{"formula": "MgO", "case": "[001] axis strained uniaxially by -2%", "xc": "HSE06", "calculated energy gap [eV]": 6.68, "observed": "unstrained MgO (Fm-3m): band gap = 7.77 eV (reflectance)"}